Computed values

1. NbTeF$_2$ [P4/mmm], under biaxial strain of +1.2% in the (001) plane: r2SCAN meta-GGA volume 23 Å³/atom
2. Mg4CuGaO6 [P2/m]: SevenNet-l3i5 (machine-learned potential) volume 10 Å³/atom
3. SbB2As3 [P-6m2], -1% biaxial strain in the (0001) plane: PBE+D3(BJ) (remark: doubtful) density of states within about 0.4 eV of the Fermi level 0.203 states/eV per atom
4. ordered Ba$_{0.5}$Sr$_{0.5}$ZrO$_3$ [Fm$\bar{3}$m]: DFT (PBE) density 5.631 g/cm³, mean distance to the nearest neighbour 2.275 Å, lattice constant a 8.405 Å, mean distance from the Zr site to its 6 nearest neighbours 2.101 Å
5. ordered Sn$_{0.125}$Si$_{0.875}$ [P$\bar{4}$3m], under biaxial strain of -1% in the (001) plane: GFN1-xTB (tight binding) lowest optical phonon at the zone centre (negative if imaginary) 68.59 cm⁻¹
6. wurtzite cadmium selenide [P6$_3$mc]: r2SCAN+D3(BJ) theoretical smallest direct gap 1.143 eV [expt.: band gap = 1.74 eV (300 K)]
7. rock-salt ZnO [Fm-3m]: HSE06@PBE theoretical smallest direct gap 3.620 eV [expt.: ZnO (P63mc): band gap = 3.37 eV (powder, 10 K, photoluminescence)]
8. Cs$_2$TaPAs [Immm]: DFT (PBEsol) (remark: doubtful: it relaxed to a cell whose proportions differ from the given one's by over 8%) density of states within about 0.2 eV of the Fermi level 1.333 states/eV per atom
9. HfWS4 [Pc]: PET-MAD-S 1.6 (machine-learned potential) shear modulus (Hill average) 43.20 GPa, Young's modulus (Hill average) 114.9 GPa, Poisson's ratio (Hill average) 0.330, longitudinal speed of sound in a polycrystal 4.866 km/s, transverse speed of sound in a polycrystal 2.451 km/s, elastic Debye temperature 307.3 K
10. Sr2ZrSnO6 [I4/m]: SevenNet-0 (machine-learned potential) volume 14 Å³/atom
11. Hf$_3$Nb$_2$N$_5$ [R$\bar{3}$m], at 12 GPa: r2SCAN meta-GGA change in volume -3.627 %
12. BeLa$_2$Sb$_2$Te [P$\bar{6}$m2]: DFT (PBE) (remark: without LO-TO splitting) highest zone-center phonon 727 cm-1
13. bismuth oxyselenide (Bi$_2$O$_2$Se) [I4/mmm], +4.5% [001] uniaxial strain: MACE-MPA-0+D3(BJ) (machine-learned potential) volume 19 Å³/atom [expt.: unstrained Bi2O2Se (I4/mmm): volume = 18.49 Å³/atom (diffraction)]
14. LiBSTe [Pmm2]: DFT (PBEsol) theoretical band gap 0.0 eV
15. β-NaFeO2-type magnesium silicon nitride, under biaxial strain of +1% in the (010) plane: r2SCAN meta-GGA electron effective mass 0.36 m_e
16. Sn3GePb3 [Cm]: DFT-LDA formation energy 0.1 eV/atom
17. Hf$_2$ZrSiO$_8$ [Cm]: GLLB-SC (remark: doubtful) electron effective mass 5.13 m_e
18. CoRhAl [Pmmm]: DFT (PBEsol) density 6.739 g/cm³, mean distance to the nearest neighbour 2.473 Å, lattice constant a 2.754 Å, lattice constant b 4.107 Å, lattice constant c 4.113 Å, mean distance from the Co site to its 10 nearest neighbours 2.703 Å
19. Cs$_2$PbZnBr$_6$ [P4/mmm]: DFT (PBEsol) hole mass (harmonic mean over directions) 0.194 m_e
20. β-cobalt: vdW-DF-cx density of states within about 0.2 eV of the Fermi level 1.157 states/eV per atom, mean Fermi velocity 3.701 10⁵ m/s, spin polarisation near the Fermi level -73.07 %, shear modulus (Hill average) 110.3 GPa, Young's modulus (Hill average) 286.1 GPa, elastic constant C11 312.9 GPa [expt.: Young's modulus = 199.7 GPa (β (fcc), 298 K), C11 = 225 GPa (298 K); Co (P63/mmc): shear modulus = 76.5 GPa]
21. tin nitride (Sn$_3$N$_4$) [I$\bar{4}$3d]: DFT (PBEsol) volume 15 Å³/atom
22. SnSiO4 [Cmmm]: r2SCAN meta-GGA volume 10 Å³/atom
23. NbWS2Se2, sheet, +0.75% biaxial strain in its plane: DFT (PBE) density of states within about 0.2 eV of the Fermi level 0.574 states/eV per atom
24. ordered AuInS$_{0.5}$Se$_{1.5}$ [C2]: MACE-MPA-0 (machine-learned potential) (remark: doubtful: it relaxed to a cell whose proportions differ from the given one's by over 8%) formation energy -0.3 eV/atom